Simulation summary

| crystal | space group | case | functional | remark | result | experiment |
|---|---|---|---|---|---|---|
| NbN | I4_1md | - | MACE-MPA-0 (machine-learned potential) | - | average volume per atom 11 Å³/atom | NbN (Fm-3m): volume 10.52 Å³/atom (diffraction) |
| HfSTe | - | isolated sheet | optB86b-vdW | - | work function 4.8 eV | - |
| TiPtSiGe | P2_1 | 2 + 2 superlattice | PET-OMAD-S (machine-learned potential) | - | average volume per atom 16 Å³/atom | - |
| TaP2 | C2/m | - | GGA-PBE | - | density 8.361 g/cm^3; average nearest-neighbour interatomic distance 2.467 Å; cell parameter a 8.905 Å; cell parameter along the b axis 3.292 Å; unit-cell edge length c 7.547 Å; β (conventional cell) 119.3 deg | density 8.41 g/cm³ (NbAs2 type), a = 8.869, b = 3.269, c = 7.499 Å (single crystal, single-crystal X-ray diffraction, on the paper's own axes) |
| Cs2Ca2Br3Cl3 | P-3m1 | 2 + 2 superlattice | GGA-PBE | - | density 3.052 g/cm^3; average nearest-neighbour interatomic distance 3.031 Å; cell parameter a 7.824 Å; unit-cell edge length c 14.20 Å; mean separation ⟨d⟩ between bromine and its 2 closest neighbors 2.896 Å; mean separation ⟨d⟩ between chlorine and its 2 closest neighbors 2.747 Å | - |
| HfTiO4 | I-4m2 | 1 + 1 superlattice | GW (G0W0 from PBE) | - | theoretical band gap 3.9 eV | HfTiO4 (orthorhombic, Pbcn): optical gap 3.42 eV (film, annealed, indirect allowed transition, XPS Hf:Ti 0.38:0.62, optical absorption) |
| TaNb3BiAsP2 | Pm | 2 + 2 superlattice | GGA-PBEsol | - | formation enthalpy -0.6 eV atom⁻¹ | - |
| InSe | - | isolated sheet, two layers, parallel, Se over a hollow | optB86b-vdW | - | ionization energy 5.8 eV | - |
| TiSSe | - | isolated sheet | PBE+D3(BJ) | - | density of states within about 0.2 eV of the Fermi energy 0.261 states/eV per atom | - |
| TaWMo4 | Cmmm | 1 + 1 superlattice | GGA-PBE | doubtful: it includes the strain energy of another functional's geometry | formation enthalpy 0.0 eV atom⁻¹ | - |
| CrPCl | - | isolated sheet, two layers, turned 180°, P over P | HSE06 hybrid DFT | - | maximum local spin moment 2.886 μB | - |
| ordered Si0.5Ge0.5 | Pmma | 4 + 4 superlattice | PET-OMat-S (machine-learned potential) | - | average volume per atom 22 Å³/atom | - |
| CdCl2 | - | isolated sheet, two layers, parallel, Cl over Cd | HSE06 hybrid DFT | - | theoretical band gap 5.2 eV | - |
| rutile VO2 | P42/mnm | - | GGA-PBE | - | total magnetic moment per atom 0.3 μB per atom | - |
| InGaSSe | - | isolated sheet, two layers, parallel, Se over S | HSE06+D3(BJ) | - | theoretical band gap 2.2 eV | - |
| NiClBr | - | isolated sheet, two layers, turned 180°, Cl over Br | PBE+D3(BJ) | - | total magnetic moment per atom 0.7 μB per atom | - |
| RbCuS2 | Cmcm | - | r2SCAN+D3(BJ) | doubtful | hole effective mass (harmonic mean over directions) 1.482 mₑ | - |
| TiWC | P3m1 | - | GGA-PBEsol | - | formation enthalpy -0.5 eV atom⁻¹ | - |
| MgSiS3 | Cc | - | GGA-PBEsol | doubtful | hole effective mass (harmonic mean over directions) 1.739 mₑ | - |
| Mg2CdAsP | P-4m2 | 4 + 4 superlattice | MACE-MPA-0 (machine-learned potential) | - | average volume per atom 21 Å³/atom | - |
| Sn2Ge2TeSSe2 | Pm | 1 + 1 superlattice | MS2 | - | theoretical band gap 0.6 eV | - |
| MgSnO3 | R3m | - | GGA-PBEsol | - | density 5.392 g/cm^3; average nearest-neighbour interatomic distance 2.038 Å; cell parameter a 3.426 Å; unit-cell edge length c 17.36 Å; mean separation ⟨d⟩ between magnesium and its 5 closest neighbors 2.033 Å | - |
| ordered Ga0.5Al0.5Bi | P3m1 | - | revPBE+D3(BJ) | - | density of states within about 0.4 eV of the Fermi energy 0.065 states/eV per atom | - |
| CdBr2 | - | isolated sheet, two layers, parallel, Br over Br | rev-vdW-DF2 | - | ionization energy 7.3 eV | - |
| Cu3Ga | P63/mmc | - | SevenNet-0 (machine-learned potential) | - | formation enthalpy -0.1 eV atom⁻¹ | - |
| Mn2Cd2AsPI2 | P3m1 | 1 + 1 superlattice | GGA-PBEsol | doubtful: it includes the strain energy of another functional's geometry | formation enthalpy -0.1 eV atom⁻¹ | - |
| BiAlO3 | R3m | - | r2SCAN meta-GGA | - | electron band mass 0.31 mₑ | - |
| HfZrSeTe3 | P3m1 | 1 + 1 superlattice | DFT-LDA | doubtful: it includes the strain energy of another functional's geometry | formation enthalpy -1.0 eV atom⁻¹ | - |
| cubic AlSb | - | - | GGA-PBE | doubtful | electron band mass 0.17 mₑ | electron mass 0.39 m_e (zincblende) |
| PtPdSe4 | P2/m | - | GGA-PBEsol | - | formation enthalpy -0.4 eV atom⁻¹ | - |
| WMoSe2Te2 | P3m1 | - | PBE+D3(BJ) | - | hole effective mass (harmonic mean over directions) 1.038 mₑ | - |
| PbTl2GeTe2 | - | isolated sheet, two layers, turned 180°, Te over Tl | LDA (VWN) | - | density of states within about 0.2 eV of the Fermi energy 0.122 states/eV per atom | - |